GGA-PBEsol gives Ru₂GeSi (space group P2₁) a unit-cell parameter a of 4.755 angstrom, a lattice parameter b of 4.763 angstrom, a unit cell dimension c of 4.770 angstrom, a crystallographic density Dx of 9.312 g/cc, a mean distance to the closest neighbouring atom of 2.412 angstrom and a conventional unit-cell parameter β of 90.95 °. GGA-PBEsol predicts that L10 FePd (no spin) has a unit-cell parameter a of 2.602 angstrom, a unit cell dimension c of 3.632 angstrom, a crystallographic density Dx of 10.96 g/cc and a mean distance to the closest neighbouring atom of 2.585 angstrom. In experiments on FePd (L1_0, P4/mmm), a = 2.73, c = 3.73 Å (small primitive tetragonal cell). GGA-PBEsol gives NiSi₂ (space group Fm3̄m) a crystallographic density Dx of 4.873 g/cc, a mean distance to the closest neighbouring atom of 2.334 angstrom, a unit-cell parameter a of 5.390 angstrom and a mean Ni-site bond distance (CN = 8) of 2.334 angstrom. In the lab, it shows a density of 4.83 g/cm³ (cubic, 298 K) and a = 5.395 Å (fluorite). r²SCAN gives Ba2YNbO6 (space group Fm-3m) a V/N of 15.1 Å3/atom. In experiments on it, the volume is 14.99 Å³/atom (diffraction).